We ran GGA-PBEsol on LiYSe2 (space group P-3m1, trigonal) and found that its average volume per atom is 22.3 Å³/atom.
When CaAuCuSi2 (space group F222, orthorhombic) is calculated with r²SCAN, the average volume per atom is 17.5 Å³/atom.
When Ta2NbC2Si (space group I4mm, tetragonal) is calculated with HISS, the average volume per atom is 13.8 Å³/atom.
We ran vdW-DF3-opt1 on ScMo5 (space group C2/m, monoclinic) (+1.5% (001) biaxial strain) and found that its average volume per atom is 16.3 Å³/atom.
When CrS2 (space group Pa-3, cubic) is calculated with GGA-PBEsol, the average volume per atom is 14.8 Å³/atom.
We ran AM05 on Al2O3 (space group P63/mmc, hexagonal) (under 8 GPa) and found that its average volume per atom is 8.9 Å³/atom. As measured, Al2O3 (R-3c) at ambient pressure has a volume of 8.47 Å³/atom (diffraction).
We ran rev-vdW-DF2 on Zn6S5Se (space group P31m) and found that its average volume per atom is 20.6 Å³/atom.
When BaCu3B2 (space group P6/mmm) is calculated with PET-MAD-S 1.6 (machine-learned potential), the average volume per atom is 13.6 Å³/atom.
We ran TM on ordered Si0.5Sn0.5 (space group Fmmm, orthorhombic) and found that its average volume per atom is 27.9 Å³/atom.
We ran CHGNet 0.3.0 (machine-learned potential) on Sn4SeS3 (space group Cm) and found that its average volume per atom is 31.5 Å³/atom.
When MgScCu (space group P-62m, hexagonal) is calculated with optB86b-vdW, the average volume per atom is 18.5 Å³/atom.
We ran HISS on VNb4N5 (space group P-6m2, hexagonal) and found that its average volume per atom is 10.1 Å³/atom.
When ordered Ga0.875Al0.125S (space group P3m1, trigonal) is calculated with BEEF-vdW, the average volume per atom is 23.6 Å³/atom.
We ran GGA-PBEsol on Rb2HfCl2I4 (space group C2/m, monoclinic) (under uniaxial strain of -1% in the [100] direction) and found that its average volume per atom is 36.5 Å³/atom.
We ran r²SCAN on HgYAuGa (space group F-43m) and found that its average volume per atom is 20.7 Å³/atom.
We ran r2SCAN0 on LiBa4AgC2O10 (space group I-42m, tetragonal) and found that its average volume per atom is 14.3 Å³/atom.
We ran optB88-vdW on MgSnSSe (space group C2/m, monoclinic) and found that its average volume per atom is 23.5 Å³/atom.
When Cu5Si (space group P-62m, hexagonal) is calculated with PET-MAD-S 1.6 (machine-learned potential), the average volume per atom is 11.5 Å³/atom.
We ran GGA-PBEsol on WPt2 (space group Immm, orthorhombic) and found that its average volume per atom is 15.0 Å³/atom.
We ran r²SCAN on NiGe (space group P4/nmm) and found that its average volume per atom is 13.0 Å³/atom. As measured, NiGe (Pnma) has a volume of 13.40 Å³/atom (diffraction).
When HfPtPd2 (space group P4/mmm, tetragonal) is calculated with HSE12s, the average volume per atom is 15.8 Å³/atom.
When ordered MgS0.25Te0.75 (space group Amm2, orthorhombic) is calculated with GGA-PBEsol, the average volume per atom is 30.3 Å³/atom.
We ran GGA-PBEsol on Ta2O5 (space group C2/m, monoclinic) (-1% (100) biaxial strain) and found that its average volume per atom is 17.7 Å³/atom. Measurements on unstrained Ta2O5 (Pmmm) find a volume of 12.73 Å³/atom (diffraction).
We ran HSE03 on SnGe5Si2 (space group Cmm2) and found that its average volume per atom is 23.6 Å³/atom.